Simulation summary

r²SCAN gives tetragonal Ta$_{3}$Ni$_{2}$ (I4/mmm) a volume per atom of 15 Å^3/atom. r²SCAN gives tetragonal BaNiPF (P4/nmm) (biaxially strained by -0.8% in the (001) plane) a volume per atom of 19 Å^3/atom. rVV10 predicts that CaPb2BrCl5 (Cm) has a volume per atom of 30 Å^3/atom. GFN1-xTB (tight binding) predicts that rhombohedral GeBi$_{2}$SeTe$_{3}$ (R3m) (biaxially strained by +3.6% in the (11$\bar{2}$0) plane) has a volume per atom of 28 Å^3/atom. PET-OMat-S+D3(BJ) (machine-learned potential) predicts that triclinic Ti$_{3}$PtS$_{4}$Se$_{2}$Te$_{2}$ (P1) has a volume per atom of 20 Å^3/atom. HSE gives cubic HfRu$_{3}$B (Pm$\bar{3}$m) a volume per atom of 14 Å^3/atom. r2SCAN+D3(BJ)-ATM predicts that Li3NbO4 (I4/mmm) (+0.75% biaxial strain in the (110) plane) has a volume per atom of 9 Å^3/atom. As measured, unstrained Li3NbO4 (C2/m) has a volume of 9.48 Å³/atom (300 K, diffraction). r²SCAN predicts that KICl (P1) has a volume per atom of 41 Å^3/atom. rVV10+SOC gives cubic Sn$_{3}$PbTe$_{4}$ (Pm$\bar{3}$m) a volume per atom of 34 Å^3/atom. r²SCAN predicts that Pt2CdAl (P4/mmm) has a volume per atom of 16 Å^3/atom. AM05 predicts that hexagonal MoRu$_{3}$ (P6$_{3}$/mmc) has a volume per atom of 14 Å^3/atom. HISS gives Ta3Cr (Immm) a volume per atom of 17 Å^3/atom. r²SCAN predicts that orthorhombic MgLaAgSi$_{2}$ (F222) has a volume per atom of 20 Å^3/atom. r2SCAN+SOC predicts that cubic ordered Ba$_{0.75}$Sr$_{0.25}$O (Pm$\bar{3}$m) has a volume per atom of 20 Å^3/atom. PET-OMat-S (machine-learned potential) predicts that Sc2InYN4 (C2/m) has a volume per atom of 13 Å^3/atom. HISS predicts that rhombohedral ordered Mg$_{0.5}$Zn$_{0.5}$Se (R$\bar{3}$m) has a volume per atom of 20 Å^3/atom. GGA-PBEsol gives monoclinic ordered ZnTe$_{0.5}$Se$_{0.5}$ (Cm) (biaxially strained by +1.6% in the (001) plane) a volume per atom of 30 Å^3/atom. r2SCAN+SOC gives Zr3In2Si (P4/mmm) a volume per atom of 21 Å^3/atom. MACE-MPA-0 (machine-learned potential) gives LiNbO3-type zinc metastannate a volume per atom of 12 Å^3/atom. GGA-PBEsol predicts that cubic Ca$_{6}$SnSe$_{2}$S$_{6}$ (Fm$\bar{3}$m) has a volume per atom of 25 Å^3/atom. PET-OMAD-S (machine-learned potential) gives tetragonal CaCuPtSi$_{2}$ (I$\bar{4}$m2) (biaxially strained by +2.4% in the (001) plane) a volume per atom of 17 Å^3/atom. LDA gives monoclinic HgPbSn$_{2}$Te$_{4}$ (P2/m) a volume per atom of 30 Å^3/atom. GGA-PBEsol gives CuInSe2 (P-4m2) (-1.5% biaxial strain in the (001) plane) a volume per atom of 24 Å^3/atom. In experiments on unstrained CuInSe2 (I-42d), the volume is 24.30 Å³/atom (293 K, diffraction). r²SCAN predicts that triclinic NaSr$_{2}$InI$_{2}$Br$_{4}$ (P1) (2 GPa) has a volume per atom of 33 Å^3/atom. r²SCAN predicts that hexagonal Zn$_{2}$InN (P6$_{3}$/mmc) has a volume per atom of 15 Å^3/atom. r²SCAN predicts that CoSi (Pnma) (+0.5% uniaxial strain along [010]) has a volume per atom of 11 Å^3/atom. GGA-PBEsol predicts that monoclinic Fe$_{2}$IrAu (C2/m) has a volume per atom of 14 Å^3/atom. MACE-MPA-0 (machine-learned potential) predicts that tetragonal Ni$_{3}$Pd (I4/mmm) has a volume per atom of 12 Å^3/atom. GGA-PBEsol gives orthorhombic Ta$_{4}$Pd$_{3}$Pt$_{3}$ (Cmmm) a volume per atom of 16 Å^3/atom. r²SCAN gives B4PAsSb2 (I-42m) a volume per atom of 15 Å^3/atom. optB88-vdW gives orthorhombic TiW$_{2}$Ru (Immm) a volume per atom of 15 Å^3/atom. GGA-PBEsol predicts that monoclinic K$_{2}$HgSiS$_{3}$Se (Cm) has a volume per atom of 26 Å^3/atom.